DFT results

compound & space group & case & functional & remark & result & observed \\
\hline
Te & No. 221 & - & DFT-r2SCAN & - & density of electronic states g(E) within roughly 0.2 eV on either side of the Fermi level 0.530 states/eV per atom; ⟨v$_{F}$⟩ 16.42 10⁵ m/s & - \\
cadmium manganese sulfide CdMnS$_{2}$ & No. 160 & - & DFT-PBE & not the ground state & mass density 3.994 g/cm^3; average nearest-neighbour interatomic distance 2.455 angstrom; lattice constant a 4.092 angstrom; c 19.91 angstrom; average distance from the S site to its 4 nearest neighbors 2.502 angstrom & - \\
lead hafnium tin oxide Pb$_{2}$HfSnO$_{6}$ & No. 25 & - & DFT-PBE & doubtful: it includes the strain energy of another functional's geometry & formation energy -1.92 eV per atom & - \\
cesium magnesium vanadium fluoride CsMgVF$_{6}$ & No. 74 & - & PBE+U & - & formation energy -3.47 eV per atom & - \\
scandium aluminum oxide Sc$_{3}$AlO$_{6}$ & No. 148 & - & DFT (LDA) & without LO-TO splitting & maximum zone-center phonon frequency (no LO-TO splitting) 730 cm-1 & - \\
C$_{5}$Ge$_{3}$Pb$_{2}$ & No. 5 & - & LAK & - & hole effective mass (harmonic mean over directions) 0.274 m0 & - \\
P$_{2}$Re$_{3}$S$_{3}$ & No. 189 & - & PET-OMAD-S (machine-learned potential) & - & bulk modulus 189 GPa & - \\
Co3Te4 & Fd-3m & +1% biaxial strain in the (001) plane & DFT-PBE & - & mass density 7.687 g/cm^3; average nearest-neighbour interatomic distance 2.470 angstrom; minimum distance from Te to its nearest neighbors 2.433 angstrom; first-shell Te bond distance (max.) 2.573 angstrom; strain along the (001) plane normal -1.080 % & - \\
ordered In$_{0.5}$Ga$_{0.5}$Se$_{0.5}$Te$_{0.5}$ & No. 8 & - & MS2 & - & density of electronic states g(E) within roughly 0.4 eV on either side of the Fermi level 0.398 states/eV per atom & - \\
Ca4Bi2O & I4/mmm & - & DFT (LDA) & - & stiffness matrix element C33 95.74 GPa; stiffness matrix element C44 28.28 GPa; isotropic Poisson ratio (VRH) 0.224; polycrystalline P-wave velocity 4.208 km/s; shear sound speed (polycrystalline) 2.510 km/s; Debye temperature from elastic constants 283.4 K & - \\
Rb-Zn-Al compound RbZn$_{2}$Al$_{2}$ & No. 139 & - & DFT (LDA) & - & mass density 4.115 g/cm^3; average nearest-neighbour interatomic distance 2.770 angstrom; lattice constant a 4.476 angstrom; c 10.89 angstrom; average distance from the Rb site to its 16 nearest neighbors 3.493 angstrom & - \\
HfNbO4 & R-3m, rhombohedral & (0001) in-plane biaxial strain of -3% & DFT (LDA) & - & density of electronic states g(E) within roughly 0.2 eV on either side of the Fermi level 0.744 states/eV per atom & - \\
zirconium vanadium nitride ZrVN$_{2}$ & No. 123 & ε = +2.25% along [110], all other strain components zero & CHGNet 0.3.0 (machine-learned potential) & - & ΔE vs. the undeformed cell 5.369 meV per atom; uniaxial stress (+ tensile, − compressive) 6.140 GPa & - \\
AsPSiZn & No. 160 & - & DFT-PBE & - & mass density 3.939 g/cm^3; average nearest-neighbour interatomic distance 2.353 angstrom; lattice constant a 3.902 angstrom; c 19.12 angstrom; average distance from the As site to its 4 nearest neighbors 2.360 angstrom & - \\
Ag-Cd compound AgCd & No. 221 & - & PET-OMat-S (machine-learned potential) & - & V/N 19.5 Å³ per atom & volume = 18.46 Å³/atom (diffraction) \\
Bi$_{2}$Co$_{4}$LiP & No. 123 & - & DFT-PBEsol & doubtful & magnetic moment per atom 0.05 μB/atom & - \\
Ta-Mo-Cu-Al compound TaMoCuAl$_{5}$ & No. 123 & -3% (001) biaxial strain & DFT-r2SCAN & - & lattice constant a 3.673 angstrom; c 8.472 angstrom; mass density 6.908 g/cm^3; average nearest-neighbour interatomic distance 2.597 angstrom; minimum distance from Ta to its nearest neighbors 2.597 angstrom; first-shell Ta bond distance (max.) 2.895 angstrom & - \\
La-Mn-Ga compound LaMn$_{4}$Ga$_{8}$ & No. 139 & - & DFT-PBEsol & - & density of electronic states g(E) within roughly 0.4 eV on either side of the Fermi level 0.604 states/eV per atom; spin polarization P close to the Fermi level -15.66 %; max. atomic spin moment m$_{s}$ 2.218 μ_B & - \\
nickel copper antimonide Ni$_{3}$Cu$_{3}$Sb$_{2}$ & No. 25 & - & PET-OMat-S (machine-learned potential) & - & formation energy -0.02 eV per atom & - \\
titanium vanadium oxide TiVO$_{4}$ & No. 119 & initial symmetry I$\bar{4}$m2 & PET-OMat-S (machine-learned potential) & - & V/N 11.6 Å³ per atom & - \\
La-Ag-Ga compound LaAgGa$_{3}$ & No. 119 & - & PBE+D3 & - & lowest q = 0 optical phonon frequency ν$_{opt}$ (minus sign if imaginary) 87.60 cm-1 & - \\
Ti-Ni-Al compound TiNiAl$_{2}$ & No. 225 & P = 4.5 GPa & DFT-PBEsol & - & mass density 5.015 g/cm^3; average nearest-neighbour interatomic distance 2.584 angstrom; average distance from the Ti site to its 12 nearest neighbors 2.718 angstrom & - \\
AsClGaLi & No. 24 & - & HSE06@PBE & doubtful: the step to a band edge, which was taken from another method's bands, may not hold here & calculated direct band gap 1.884 eV & - \\
cubic perovskite HfO$_{3}$Sr & - & - & HSE06@PBE & - & calculated electronic band gap 5.57 eV & band gap = 6.1 eV (cubic perovskite) \\
TiAl & P-6m2 & -0.8% biaxial strain in the (11-20) plane & DFT-r2SCAN & - & calculated electronic band gap 0.00 eV & unstrained TiAl (P4/mmm): band gap = 0 eV (metallic, no gap) \\
CuRu2P2I2 & F-43m & -0.5% uniaxial strain along [111] & DFT-PBE & - & lattice constant a 10.62 angstrom; mass density 6.454 g/cm^3; average nearest-neighbour interatomic distance 2.370 angstrom; minimum distance from P to its nearest neighbors 2.312 angstrom; first-shell P bond distance (max.) 2.425 angstrom & - \\
MoSeTe & No. 187 & +1.5% (0001) biaxial strain & DFT-PBEsol & - & calculated electronic band gap 0.25 eV & - \\
Pb2ZrTaO6 & P4/mmm & -2.25% biaxial strain in the (001) plane & DFT-r2SCAN & - & calculated electronic band gap 0.00 eV & - \\
spinel In$_{2}$MgO$_{4}$ & - & - & DFT-r2SCAN & - & mass density 5.902 g/cm^3; average nearest-neighbour interatomic distance 2.074 angstrom; lattice constant a 8.945 angstrom; average distance from the Mg site to its 4 nearest neighbors 2.031 angstrom & a = 8.81 Å (spinel) \\
ordered SrHf$_{0.5}$Zr$_{0.5}$O$_{3}$ & No. 123 & - & DFT-PBE & - & calculated electronic band gap 3.61 eV & - \\
lutetium nickel phosphide LuNiP & No. 216 & - & DFT-r2SCAN & - & V/N 16.5 Å³ per atom & - \\
ordered In$_{0.25}$Ga$_{0.5}$Al$_{0.25}$P & No. 8 & shear strain of +3% between the [010] and [001] directions & PET-MAD-S 1.6+D3(BJ) (machine-learned potential) & - & ΔE vs. the undeformed cell 2.634 meV per atom; shear stress component 1.310 GPa & - \\